Simulation summary

We ran PET-OMAD-S (machine-learned potential) on Hf$_{2}$LaKO$_{6}$ in Fm$\bar{3}$m (at 8 GPa) and found that its relative enthalpy ΔH vs. the Amm2 polymorph is 37.23 meV per atom.
When Co$_{4}$CdCaO$_{8}$ in F$\bar{4}$3m (+2% biaxial strain in the (001) plane, other dimensions held) is calculated with PBE, the ⟨d$_{NN}$⟩ is 1.995 Å, the minimum distance from Co to its nearest neighbors is 1.954 Å and the first-shell Co bond distance (max.) is 1.991 Å.
When Ti$_{2}$ZrBa$_{3}$O$_{9}$ in Amm2 is calculated with PBEsol (remark: doubtful), the hole conductivity effective mass (directional harmonic mean) is 1.351 m_e.
When BaSrTi2O6 in Fm-3m is calculated with MACE-MPA-0+D3(BJ) (machine-learned potential), the formation enthalpy is -3.3 eV atom⁻¹.
When K$_{2}$ClI in R$\bar{3}$m is calculated with PBEsol, the formation enthalpy is -1.8 eV atom⁻¹.
We ran LDA on YTe3 in Cmcm (+3% shear strain between [010] and [001]) and found that its average DOS within approximately ±0.2 eV of the Fermi level is 0.244 states/eV per atom.
When Bh CoPt in P-6m2 is calculated with PBEsol, the V/N is 13 Å³/atom. When CoPt (P4/mmm) is measured, the volume is 13.34 Å³/atom (diffraction).
We ran PET-OMat-S (machine-learned potential) on ZnHg$_{2}$SeTe$_{2}$ in Imm2 and found that its V/N is 32 Å³/atom.
When aluminum arsenide (AlAs) in Pa$\bar{3}$ is calculated with PBEsol, the ρ$_{calc}$ is 4.038 g/cm3, the ⟨d$_{NN}$⟩ is 2.428 Å, the a-axis lattice constant is 6.947 Å and the average nearest-neighbor distance at the 4-coordinate As site is 2.485 Å. When AlAs (zincblende, F-43m) is measured, the density is 3.76 g/cm³ (calculated from lattice parameter).
When germanium antimonide (GeSb) in P4/mmm is calculated with PBE (remark: doubtful), the total energy with respect to the NaCl-type structure is 87.24 meV per atom.
We ran PBE on B2 YAu and found that its bulk modulus is 85 GPa.
We ran GFN1-xTB (tight binding) on germanium carbide (GeC) in P3m1 (-1.5% biaxial strain in the (0001) plane) and found that its hole conductivity effective mass (directional harmonic mean) is 0.592 m_e, its energy difference ΔE with respect to the unstrained lattice is 6.900 meV per atom and its mean biaxial stress (tension positive) is -6.088 GPa.
When delta-SnAu in P6$_{3}$/mmc (-1% uniaxial strain along [11-20]) is calculated with r2SCAN, the V/N is 23 Å³/atom. When unstrained SnAu (P63/mmc) is measured, the volume is 22.35 Å³/atom (diffraction).
We ran PBEsol on Zn$_{3}$CdO$_{4}$ in P3m1 (+0.75% biaxial strain in the (0001) plane) and found that its out-of-plane strain normal to (0001) is -0.770 %.
We ran r2SCAN on Ga$_{3}$CrNi$_{2}$O$_{8}$ in P1 and found that its net magnetic moment μ is 0.0 μB/atom.
When MnGeO3 in R3c (-2.4% biaxial strain in the (0001) plane) is calculated with PBE, the largest atomic spin magnetic moment is 4.262 Bohr magnetons, the energy difference ΔE with respect to the unstrained lattice is 15.87 meV per atom and the mean biaxial stress (tension positive) is -10.21 GPa. As measured, unstrained MnGeO3 (orthopyroxene (enstatite type), Pbca) has an ordered moment of 4.04 μB (for Mn, 4.2 K, second Mn sublattice, neutron diffraction).
When AlGaSb$_{2}$ in R3m (-1.5% uniaxial strain along [11-20]) is calculated with PBEsol, the V/N is 29 Å³/atom.
We ran PET-MAD-S 1.6 (machine-learned potential) on W$_{7}$Ta in P2/m and found that its formation enthalpy is 0.0 eV atom⁻¹.
We ran PET-MAD-S 1.6 (machine-learned potential) on a nanosheet of GeBi$_{2}$Te$_{4}$ (-1.6% uniaxial strain in its plane, at right angles to a shortest lattice vector) and found that its energy difference ΔE with respect to the unstrained lattice is 1.281 meV per atom and its uniaxial membrane stress (negative in compression) is -1.086 N/m.
When AlGa$_{2}$PAs$_{2}$ in P3m1 (-1.5% biaxial strain in the (11-20) plane) is calculated with SCAN, the hole conductivity effective mass (directional harmonic mean) is 0.176 m_e, the energy difference ΔE with respect to the unstrained lattice is 4.536 meV per atom and the mean biaxial stress (tension positive) is -2.619 GPa.
When filled skutterudite Fe$_{4}$LaSb$_{12}$ (+0.75% biaxial strain in the (111) plane) is calculated with PBE, the average DOS within approximately ±0.4 eV of the Fermi level is 0.342 states/eV per atom, the spin polarisation in the vicinity of the Fermi level is -49.86 % and the largest atomic spin magnetic moment is 0.371 Bohr magnetons.
When Hf$_{2}$PbSnO$_{6}$ in Amm2 is calculated with LDA, the calculated direct gap E$_{g}$,dir is 2.376 eV.
When SiGe in P$\bar{6}$m2 (-1.6% uniaxial strain along [11-20]) is calculated with PET-OMat-S (machine-learned potential), the energy difference ΔE with respect to the unstrained lattice is 2.455 meV per atom and the applied uniaxial stress (σ > 0 for tension) is -2.204 GPa.
We ran LDA on MoWSe$_{4}$ in P$\bar{3}$m1 (at 6 GPa) and found that its V/N is 18 Å³/atom.
When AlGaSc$_{2}$O$_{6}$ in P$\bar{6}$m2 is calculated with HSE06, the calculated band-gap energy is 5.0 eV.
When Pb4SnS4Te in R3m (+4.5% uniaxial strain along [010], other dimensions held) is calculated with PBEsol, the ⟨d$_{NN}$⟩ is 2.926 Å, the minimum distance from S to its nearest neighbors is 2.808 Å and the first-shell S bond distance (max.) is 3.060 Å.
When Be8Er3Mn2Rh in Immm is calculated with PBE, the a-axis lattice constant is 3.852 Å, the unit-cell edge length b is 8.325 Å and the unit-cell edge length c is 11.98 Å.
When TiTaO4 in Cmmm (-0.5% biaxial strain in the (100) plane) is calculated with LDA, the net magnetic moment μ is 0.0 μB/atom.
We ran PBEsol on γ′-GaNi$_{3}$ and found that its ρ$_{calc}$ is 9.276 g/cm3, its ⟨d$_{NN}$⟩ is 2.496 Å, its a-axis lattice constant is 3.530 Å and its average nearest-neighbor distance at the 12-coordinate Ga site is 2.496 Å. Measurements on it find a = 3.582 Å (ordered Cu3Au type).
When MoAlB MAB phase in Cmcm is calculated with PBEsol, the V/N is 11 Å³/atom. Experimentally, it has a volume of 11.61 Å³/atom (diffraction).
We ran PBEsol on In$_{3}$PAs$_{2}$ in P3m1 (P3m1 order with 33% unlike pairs) and found that its ρ$_{calc}$ is 5.338 g/cm3, its ⟨d$_{NN}$⟩ is 2.590 Å, its a-axis lattice constant is 4.244 Å and its unit-cell edge length c is 20.95 Å.
When alpha-iron(III) fluoride is calculated with PBEsol, the a-axis lattice constant is 5.174 Å, the unit-cell edge length c is 13.42 Å, the ρ$_{calc}$ is 3.613 g/cm3 and the ⟨d$_{NN}$⟩ is 1.934 Å. In experiments on it, a = 5.21, c = 13.32 Å (VF3 type) and the density is 3.52 g/cm³ (293 K).